At the DFT-r2SCAN level, EuZnAsF in R-3m shows a ρ of 6.56 g/cm3, an energy relative to competing phases of 36 meV per atom and a cohesive energy of 3.88 eV atom⁻¹.
At the DFT-HSE06 level, Sr₂CaTeO₆ in #12 shows a computed E_g of 5.35 eV. When Sr2CaTeO6 (monoclinic double perovskite, P21/c) is measured, the band gap is 3.75 eV (ceramic, UV-vis diffuse reflectance).
According to DFT-r2SCAN, NpO₃ in #15 has a heat of formation of -2.97 eV atom⁻¹.
At the r²SCAN+rVV10 level, CaLuPt in Cmcm shows a cell volume per atom of 27.5 A^3/atom.
At the DFT code (LDA) level, diamond (111) terminated with 2/3 H and 1/3 F under −1% strain (remark: counted from the hydrogen-terminated face) shows an induced surface stress of 0.155 N/m.
According to r²SCAN+rVV10, the (011̄1) face of Cd₂SF₂ in #164 has an ionization potential (IP) of 5.88 eV.
At the DFT-r2SCAN level, PrNi4In in F-43m (remark: 4f moments left out) shows a total magnetic moment per atom of 0.00 μB/atom.
At the VASP (PBE, k-mesh) level, the OV⁰ defect in cubic SiC with three carbon atoms in back positions at a strain of (+0.5, +0.5, 0)% shows a ZPL position of 0.5872 eV, an electron–phonon coupling strength (Huang–Rhys factor S) of 5.36 and a spontaneous emission lifetime of 694 ns.
According to DFT-r2SCAN, RbPaO₃ in #148 has a ρ of 6.02 g/cm3, an energy relative to competing phases of 84 meV per atom and a cohesive energy of 6.37 eV atom⁻¹.
According to DFT-r2SCAN, the (101̄0) face of Cu₂Al₃ in #164 has a surface formation energy of 1.20 J/m^2.
At the an optimally tuned hybrid (PBE-based) level, Rb2SiS3 in C2/m shows a tuned short-range exact-exchange mixing parameter of 38.0 % and a spread of the WF selected for tuning of 2.91 Å².
According to HSE06 defect energies in mass action, MoSe₂ grown at 1100 °C (anion share 0.72) with Nb at a doping level of 10^20.7 cm⁻³ (remark: in holes, at the solubility limit) has a log10 of the doping limit in cm⁻³ of 20.94.
At the DFT-r2SCAN level, cubic SrTiO3 in Pm-3m shows a total magnetic moment per atom of 0.00 μB/atom.
According to DFT-r2SCAN, Mg₂CuIn in #123 has a heat of formation of -0.09 eV atom⁻¹.
At the Quantum ESPRESSO (PBE, equivalent core) level, a surface of H–Si–NH–Si–Br dimers strained by +0.5% shows a Si 2p binding energy shift of the left atom of 0.69 eV and a Si 2p binding energy shift of the right atom of 1.26 eV.
At the r²SCAN+rVV10 level, CaYCuBr₆ in #5 shows a cell volume per atom of 30.7 A^3/atom.